DFT results

Formula; Symmetry; Case; Functional; Remark; Result; observed
Sr₄Zn₃Al; Pmm2, orthorhombic; -; DFT (r2SCAN); -; "density 3.74 g/cm³; energy above competing phases 19 meV/atom; cohesive energy 2.09 eV/atom; states at Fermi level 0.75 per eV per atom"; -
La₂SbTe₃; P4̄m2, tetragonal; V_Te[0], Te-rich conditions; r2SCAN+rVV10; -; defect formation energy 1.48 eV; -
AgBe2AlTe4; I-4; -; hybrid DFT (HSE06); -; calculated band gap 2.33 eV; -
Lu₂V₂O₇; P1̄, triclinic; -; r2SCAN+U; -; volume 13.9 Å³ per atom; -
Nb₂C; Fd3̄m, cubic; -; DFT (r2SCAN); -; energy of formation -0.46 eV per atom; Nb2C (cph metal sublattice): formation enthalpy -195 kJ/mol (298 K)
Bi₄Al₇CrO₁₈; P2, monoclinic; -; DFT (r2SCAN); -; calculated band gap 2.13 eV; -
Na₂SO₃; P3̄, trigonal; -; r2SCAN+rVV10; -; bulk modulus 50 GPa; -
MoPd₃; R3̄m, rhombohedral; -; r2SCAN+rVV10; -; energy of formation -0.03 eV per atom; -
PtO; P42/mmc; -; DFT (PBEsol); -; volume 12.7 Å³ per atom; volume 12.34 Å³/atom (diffraction)
(1 0 3)-oriented CoAlO₃ surface; P2₁/m, monoclinic; without spin polarization; r2SCAN+U+rVV10; -; surface energy 0.97 J/m²; -
LiGa5; P6/mmm; -; r2SCAN+rVV10; -; volume 18.9 Å³ per atom; -
chalcopyrite MgGeAs₂; -; -; py-sc-fermi, on r2SCAN's energies with HSE06's band edges; -; "Fermi level at 700 K, above the valence-band top 0.64 eV; log10 of the free holes per cm³ at 700 K 14.7"; -
NiAs-type MnSb; -; -; DFT (r2SCAN); -; "shear modulus 34 GPa; Young's modulus 84 GPa"; -
Sc₂InS₄; Fd3̄m, cubic; -; DFT (r2SCAN); -; "density 3.49 g/cm³; energy above competing phases 59 meV/atom; cohesive energy 4.89 eV/atom; states at Fermi level 0.43 per eV per atom"; -
(0 1 0)-oriented InGa₂As₃ surface; Cc, monoclinic; -; r2SCAN+rVV10; -; surface energy 0.78 J/m²; -
LaY₇O₁₂; C2/c, monoclinic; -; DFT (r2SCAN); -; calculated band gap 4.61 eV; -
TmAgMo2O8; P4/nnc; -; hybrid DFT (HSE06); 4f levels left out; calculated band gap 4.28 eV; -
Ir₂ZrIn; I4/mmm, tetragonal; -; DFT (r2SCAN); -; volume 17.1 Å³ per atom; -
In₂SnI₈; C2/m, monoclinic; -; r2SCAN+rVV10; -; volume 43.4 Å³ per atom; -
Mg2InSbN4; Pmn21; Fe on Mg's site; the study of a defect in HSE06 (with r2SCAN's lattice and size correction); -; "defect's donor level by HSE06, below the conduction-band bottom 0.32 eV; defect's deepest level by HSE06, from the nearer band edge 0.32 eV"; -
stannite Cu2HgGeS4; I-42m; -; r2SCAN+rVV10; -; energy of formation -0.39 eV per atom; -
CuAlP₂Se₆; P312, trigonal; -; r2SCAN+rVV10; -; energy of formation -0.35 eV per atom; -
(112̄6)-oriented Ba₂Pb(AsO₄)₂ surface; R3̄m, rhombohedral; -; DFT (r2SCAN); -; surface energy 0.61 J/m²; -
BaLaAuS₃; Cmcm, orthorhombic; -; DFT (r2SCAN); -; net moment 0.00 μB per atom; -